Computed values

Compound; Symmetry; Case; observed; Functional; Remark; Result
HfZrO2; P321; -; -; CHGNet 0.3.0 (machine-learned potential); without LO-TO splitting; top zone-centre optical mode 374 1/cm
SrMoO3; Pm-3m; at 20 GPa; -; PBE+SOC; -; N(E) within ~0.2 eV of EF 0.329 states/eV per atom
YAlGa2N4; Cm; -; -; DFT-PBE; -; mean bond length between the Al site and its 6 nearest neighbours 2.125 angstrom
Li4TeO5; P-1; -4.5% biaxial strain in the (010) plane; -; PW91; -; hole eff. mass (directional harmonic avg.) 1.819 m_e
Sn2CGe; R3m; -; -; DFT (r2SCAN); doubtful: it includes the strain energy of another functional's geometry; E_form 0.64 eV/atom
tetragonal barium titanate; P4mm; -; -; MACE-MPA-0 (machine-learned potential); -; relative energy vs. the Pm-3m polymorph -9.32 meV per atom
CuPt-ordered Ga2PAs; -; on the lattice of Al2PAs; -; DFT-PBEsol; without LO-TO splitting; top zone-centre optical mode 344 1/cm
monoclinic lithium zirconate; C2/c; +0.5% biaxial strain in the (001) plane; -; DFT-PBE; -; "strain-induced change in total energy 0.310 meV per atom; avg. in-plane stress (+ = tension) 1.023 GPa"
MgIn3; P4/mmm; started as Cmmm; -; DFT (LDA); -; "N(E) within ~0.2 eV of EF 0.416 states/eV per atom; Hill-averaged shear modulus GH 11.61 GPa; Hill-averaged Young's modulus 32.13 GPa; elastic stiffness constant C11 67.70 GPa; elastic stiffness constant C12 33.66 GPa; elastic stiffness constant C13 36.59 GPa"
alpha-diplatinum silicide; -; +1% uniaxial strain along [001]; -; DFT-PBE; -; "N(E) within ~0.2 eV of EF 0.249 states/eV per atom; average Fermi velocity 10.70 10⁵ m/s; strain-induced change in total energy 0.830 meV per atom; applied uniaxial stress (σ > 0 for tension) 1.711 GPa"
B2 LuIr; Pm-3m; +1% biaxial strain in the (001) plane; unstrained LuIr (Pm-3m): volume = 18.46 Å³/atom (diffraction); DFT (r2SCAN); -; mean atomic volume 18.9 Å³/atom
TiSTe; -; atomically thin sheet, +2% uniaxial strain along a shortest lattice vector; -; r2SCAN+SOC; doubtful; WF 5.03 eV
Mg3FeSi2O8; Pmc21; +2.25% uniaxial strain along [010]; -; DFT-PBEsol; -; "highest spin moment of any atom 3.572 Bohr magnetons; strain-induced change in total energy 3.925 meV per atom; applied uniaxial stress (σ > 0 for tension) 5.556 GPa"
GaN; P63/mmc; -; GaN (P63mc): volume = 11.52 Å³/atom (diffraction); DFT (LDA); -; mean atomic volume 14.9 Å³/atom
PtMn2; Immm; -; -; DFT (LDA); not the ground state; "N(E) within ~0.2 eV of EF 1.480 states/eV per atom; average Fermi velocity 2.646 10⁵ m/s; highest spin moment of any atom 0.000 Bohr magnetons"
Nb (niobium); Im-3m; -; volume = 17.98 Å³/atom (diffraction); DFT (r2SCAN); -; mean atomic volume 18.0 Å³/atom
NiAs-type platinum monobismuthide; P63/mmc; at 4.5 GPa; -; rev-vdW-DF2; -; "N(E) within ~0.2 eV of EF 0.466 states/eV per atom; average Fermi velocity 8.881 10⁵ m/s"
TiGe; P63/mmc; started as wurtzite; -; DFT-PBEsol; -; E_form -0.16 eV/atom
cubic CoZrF6; Fm-3m; -; -; MACE-MPA-0 (machine-learned potential); -; "longitudinal sound velocity vl (polycrystalline) 6.029 km s⁻¹; transverse acoustic velocity vT in polycrystalline form 2.859 km s⁻¹; elastic Debye temperature θD 371.8 K"
4H-silicon carbide; -; +4.5% biaxial strain in the (0001) plane; -; DFT-PBEsol; -; "strain-induced change in total energy 70.39 meV per atom; avg. in-plane stress (+ = tension) 22.21 GPa"
Ca2Cd2AlAs; P-6; +0.5% biaxial strain in the (0001) plane; -; PET-OMat-S (machine-learned potential); -; mean atomic volume 24.4 Å³/atom
cubic perovskite sodium niobate; -; -; NaNbO3 (Pbcm): formation enthalpy = -1315.9 kJ/mol (298 K); DFT (LDA); -; E_form -2.78 eV/atom
AlZrCN; P4/mmm; +0.75% biaxial strain in the (001) plane; -; PET-OMAD-S (machine-learned potential); -; "strain-induced change in total energy 2.090 meV per atom; avg. in-plane stress (+ = tension) 3.933 GPa"
FeSe (iron selenide); -; atomically thin sheet; -; PW91; doubtful; N(E) within ~0.2 eV of EF 0.712 states/eV per atom
Ga5Al5C6N2; P3m1; -; -; DFT-PBEsol; -; E_form -0.05 eV/atom
V4CN3; Pm-3m; on the lattice of Ti4CN3; -; PET-OMat-S (machine-learned potential); -; bulk modulus K 188 GPa
GaVC2; R3m; -; -; DFT-PBE; -; "elastic stiffness constant C13 94.99 GPa; elastic stiffness constant C33 269.8 GPa; elastic stiffness constant C44 48.05 GPa; ν_VRH 0.325; longitudinal sound velocity vl (polycrystalline) 7.109 km s⁻¹; transverse acoustic velocity vT in polycrystalline form 3.617 km s⁻¹"
GeSi3O8; P2/m; -1% biaxial strain in the (001) plane; -; DFT-PBE; -; mean atomic volume 8.4 Å³/atom
BiNbSe4; Cmmm; -; -; DFT (r2SCAN); doubtful: it includes the strain energy of another functional's geometry; E_form -0.43 eV/atom
Zn3P2O8; C2/c; -; volume = 12.80 Å³/atom (diffraction); DFT-PBE; -; mean atomic volume 13.7 Å³/atom
Y2Ga2AlInN6; P1; +0.8% biaxial strain in the (001) plane; -; DFT-PBE; -; mean atomic volume 14.2 Å³/atom
Ti2Sn3O10; Cmm2; -; -; MACE-MPA-0 (machine-learned potential); -; E_form -2.34 eV/atom